Computed values

Task: estimate the DFT (PBEsol) result for scandium yttrium aluminum nitride (ScYAlN3) (space group P3m1) (at the lattice parameters of ScInAlN3).
Answer: C44 153.1 GPa

Task: estimate the PET-OMat-S (machine-learned potential) result for intermetallic Ni6AlBi (space group Pmm2).
Answer: GH 44.04 GPa and VRH-averaged elastic modulus E 120.9 GPa

Task: estimate the HSE06 hybrid DFT result for magnesium cadmium zinc oxide (MgCdZnO3) (space group P-3m1) (ε_biax = -2% in the (11-20) plane).
Answer: calculated Eg^dir 2.671 eV

Task: estimate the DFT (PBE) result for Pb2HfRuO6 (space group Fm-3m).
Answer: D(E) averaged from about 0.2 eV below to about 0.2 eV above EF 0.291 states/eV per atom, spin polarization around the Fermi energy -96.73 % and largest atomic spin magnetic moment 1.478 Bohr magnetons

Task: estimate the PBE+D3(BJ) result for ordered Mg0.5Hg0.5Se (space group R3m) (pressure: 4.5 GPa) (remark: doubtful: the cell isn't fully relaxed).
Answer: calculated energy band gap 0.44 eV

Q: What does DFT (PBEsol) give for rutile TiO2 (space group P42/mnm) (remark: doubtful)?
A: The ε(0) is 445.6.
In experiments on TiO2 (P42/mnm), the static permittivity is 114 (rutile).

Task: estimate the GFN1-xTB (tight binding) result for tetragonal copper(I) tetraiodomercurate(II) (uniaxial strain ε = +2.4% along [110]).
Answer: hole effective mass (harmonic mean over directions) 1.519 mₑ, E(ε) − E(0) 1.779 meV atom⁻¹ and σ (uniaxial, tension positive) 0.690 GPa

Q: What does DFT (PBEsol) give for intermetallic PtAl4 (space group I4/m)?
A: The D(E) averaged from about 0.2 eV below to about 0.2 eV above EF is 0.376 states/eV per atom.

Task: estimate the r2SCAN meta-GGA result for zinc tungstate (space group C2/c) (remark: doubtful: it includes the strain energy of another functional's geometry).
Answer: energy difference ΔE with respect to the P2/c phase 58.83 meV atom⁻¹

Q: What does DFT (PBE) give for scandium nickel silicide (Sc3NiSi3) (space group C2/m) (ε_biax = -4.5% in the (001) plane, all other strains zero)?
A: The D(E) averaged from about 0.4 eV below to about 0.4 eV above EF is 0.555 states/eV per atom.

Task: estimate the PET-OMat-S (machine-learned potential) result for ordered In0.2Al0.8Sb (space group R3m) (pressure: 2 GPa).
Answer: cell volume per atom 30.2 Å^3/atom

Task: estimate the DFT (PBE) result for L12 Fe3Au.
Answer: C44 92.75 GPa, largest atomic spin magnetic moment 2.721 Bohr magnetons, Poisson's ratio νH in the Hill approximation 0.357, longitudinal wave velocity of the polycrystalline aggregate 4.208 km/s, speed of sound (shear waves, polycrystal) 1.985 km/s and ΘD (elastic) 278.9 K

Task: estimate the DFT (PBE) result for erbium nickel germanide (ErNi6Ge4) (space group P-6m2).
Answer: cell volume per atom 13.7 Å^3/atom

Q: What does PBE+D3 give for Rb3Cl2Br (space group P-6m2) (remark: doubtful)?
A: The hole effective mass (harmonic mean over directions) is 2.734 mₑ.

Q: What does DFT (PBE) give for 1H-CaAlSi (space group P-6m2) (ε_biax = +1% in the (0001) plane)?
A: The unit-cell parameter a is 4.247 Å, the c lattice constant is 4.351 Å, the crystallographic density Dx is 2.324 g/cm3, the avg. NN distance rNN is 2.727 Å, the distance from calcium to the closest atom in its first coordination shell is 3.278 Å and the longest Ca–neighbour distance in the first coordination sphere is 3.278 Å.
Experiment gives unstrained CaAlSi (hexagonal 1H, flat AlSi planes, P-6m2) a = 4.196, c = 4.414 Å (single crystal, synchrotron x-ray and neutron diffraction).

Q: What does r2SCAN meta-GGA give for ordered CsCl0.5Br0.5 (space group P4/mmm) (remark: without LO-TO splitting)?
A: The ω_max(Γ) is 126 cm⁻¹.